DFT results

When a 2D form of NbSe2 is calculated with r²SCAN, the near-Fermi-level density of states (DOS, window half-width ≈ 0.2 eV) is 0.932 states/eV per atom.

When TiMoN2 (P-3m1, trigonal) is calculated with GGA-PBE, the near-Fermi-level density of states (DOS, window half-width ≈ 0.2 eV) is 0.290 states/eV per atom.

When a 2D form of NbSSe (-1% biaxial strain in its plane) is calculated with GFN1-xTB (tight binding), the near-Fermi-level density of states (DOS, window half-width ≈ 0.2 eV) is 1.513 states/eV per atom, the strain energy Es is 1.079 meV/atom and the avg. in-plane σ2D (tension > 0) is -0.714 N/m.

When Ni (-1% biaxial strain in the (111) plane) is calculated with GGA-PBEsol, the near-Fermi-level density of states (DOS, window half-width ≈ 0.2 eV) is 1.619 states/eV per atom, the Fermi-surface average of vF is 2.870 10⁵ m/s, the spin polarization around the Fermi energy is -79.28 %, the largest atomic spin magnetic moment is 0.613 Bohr magnetons, the strain energy Es is 3.340 meV/atom and the average in-plane normal stress (+ tensile, − compressive) is -5.134 GPa. In experiments on unstrained Ni (Fm-3m), the ordered moment is 0.6 μB (for Ni, reduced to saturation at 0 K).

When Co5PdNi (Cm, monoclinic) (+2% biaxial strain in the (001) plane, other dimensions held) is calculated with GGA-PBE, the near-Fermi-level density of states (DOS, window half-width ≈ 0.2 eV) is 1.189 states/eV per atom, the spin polarization around the Fermi energy is -74.23 %, the largest atomic spin magnetic moment is 1.819 Bohr magnetons and the average in-plane normal stress (+ tensile, − compressive) is 8.040 GPa.

We ran optB88-vdW on LiMgAuSn (F-43m, cubic) and found that its near-Fermi-level density of states (DOS, window half-width ≈ 0.2 eV) is 0.193 states/eV per atom and its Fermi-surface average of vF is 8.543 10⁵ m/s.

We ran GGA-PBEsol on SrZrNi4P4 (C2/m) (at 9 GPa) and found that its near-Fermi-level density of states (DOS, window half-width ≈ 0.2 eV) is 0.311 states/eV per atom.

When CoPt2NiSi4 (Pm) (at 3 GPa) is calculated with r²SCAN, the near-Fermi-level density of states (DOS, window half-width ≈ 0.2 eV) is 0.271 states/eV per atom.

We ran LDA on ZnSiSb2 (P3m1, trigonal) (+2.4% uniaxial strain along [0001]) and found that its near-Fermi-level density of states (DOS, window half-width ≈ 0.2 eV) is 0.287 states/eV per atom, its strain energy Es is 4.662 meV/atom and its longitudinal stress in uniaxial tension (+) or compression (−) is 2.243 GPa.

When PtPdNi2Si4 (Pm) is calculated with GGA-PBE, the near-Fermi-level density of states (DOS, window half-width ≈ 0.2 eV) is 0.335 states/eV per atom.

We ran LDA on ordered W0.5Mo0.5N (P3m1, trigonal) (+3% biaxial strain in the (10-10) plane) (remark: doubtful: the average over energy may be far from the value at the Fermi level itself, and can even change the other way) and found that its near-Fermi-level density of states (DOS, window half-width ≈ 0.2 eV) is 0.619 states/eV per atom.

When LaYTi2O6 (P4/mmm, tetragonal) is calculated with MS2, the near-Fermi-level density of states (DOS, window half-width ≈ 0.2 eV) is 0.403 states/eV per atom.

When Cu2BiSb (P-6m2, hexagonal) (-3% biaxial strain in the (0001) plane, other dimensions held) is calculated with GGA-PBE, the near-Fermi-level density of states (DOS, window half-width ≈ 0.2 eV) is 0.399 states/eV per atom and the Fermi-surface average of vF is 8.152 10⁵ m/s.

When BaMnPSb (I4/mmm) is calculated with GGA-PBEsol (remark: doubtful), the near-Fermi-level density of states (DOS, window half-width ≈ 0.2 eV) is 0.396 states/eV per atom.

We ran optB86b-vdW on MnPtPdNi (Pmmm) and found that its near-Fermi-level density of states (DOS, window half-width ≈ 0.2 eV) is 0.942 states/eV per atom, its Fermi-surface average of vF is 3.098 10⁵ m/s, its spin polarization around the Fermi energy is 0.29 % and its largest atomic spin magnetic moment is 3.552 Bohr magnetons.

When FeRuCo3Ni3 (P-4m2, tetragonal) (-1% uniaxial strain along [100]) is calculated with GGA-PBE, the near-Fermi-level density of states (DOS, window half-width ≈ 0.2 eV) is 1.195 states/eV per atom, the spin polarization around the Fermi energy is -17.90 %, the largest atomic spin magnetic moment is 2.739 Bohr magnetons, the strain energy Es is 0.656 meV/atom and the longitudinal stress in uniaxial tension (+) or compression (−) is -1.435 GPa.

We ran rSCAN on AuCu3-type ThSn3 and found that its near-Fermi-level density of states (DOS, window half-width ≈ 0.2 eV) is 0.711 states/eV per atom.

We ran GGA-PBEsol on MnFeTe2 (P-3m1, trigonal) (+1% biaxial strain in the (0001) plane, other dimensions held) and found that its near-Fermi-level density of states (DOS, window half-width ≈ 0.2 eV) is 0.531 states/eV per atom, its spin polarization around the Fermi energy is 20.13 %, its largest atomic spin magnetic moment is 3.481 Bohr magnetons, its strain energy Es is 2.091 meV/atom and its average in-plane normal stress (+ tensile, − compressive) is 1.954 GPa.

We ran r²SCAN on ZnS3 (Pmm2, orthorhombic) (on the lattice of MgS3) (remark: doubtful) and found that its near-Fermi-level density of states (DOS, window half-width ≈ 0.2 eV) is 0.165 states/eV per atom and its Fermi-surface average of vF is 12.89 10⁵ m/s.

When NbRu2Al (P4/mmm, tetragonal) is calculated with LDA, the near-Fermi-level density of states (DOS, window half-width ≈ 0.2 eV) is 0.308 states/eV per atom, the Fermi-surface average of vF is 4.516 10⁵ m/s, the Hill-averaged shear modulus GH is 120.0 GPa, the aggregate Young's modulus Y (VRH) is 310.6 GPa, the C11 is 409.1 GPa and the C12 is 171.3 GPa.

We ran PBE+D3(BJ) on HfTe2 (P-3m1) (-1.5% uniaxial strain along [1-100]) and found that its near-Fermi-level density of states (DOS, window half-width ≈ 0.2 eV) is 0.305 states/eV per atom, its Fermi-surface average of vF is 5.289 10⁵ m/s, its strain energy Es is 1.480 meV/atom and its longitudinal stress in uniaxial tension (+) or compression (−) is -1.088 GPa.

When Sb (Fm-3m) is calculated with WC+SOC, the near-Fermi-level density of states (DOS, window half-width ≈ 0.2 eV) is 0.706 states/eV per atom and the Fermi-surface average of vF is 13.21 10⁵ m/s.

We ran LAK on Pd3In2 (R-3m, rhombohedral) and found that its near-Fermi-level density of states (DOS, window half-width ≈ 0.2 eV) is 0.392 states/eV per atom.

We ran r²SCAN on HfTiN2 (P4/mmm) (+1.6% uniaxial strain along [110]) and found that its near-Fermi-level density of states (DOS, window half-width ≈ 0.2 eV) is 0.402 states/eV per atom, its Fermi-surface average of vF is 7.537 10⁵ m/s, its strain energy Es is 4.549 meV/atom and its longitudinal stress in uniaxial tension (+) or compression (−) is 8.597 GPa.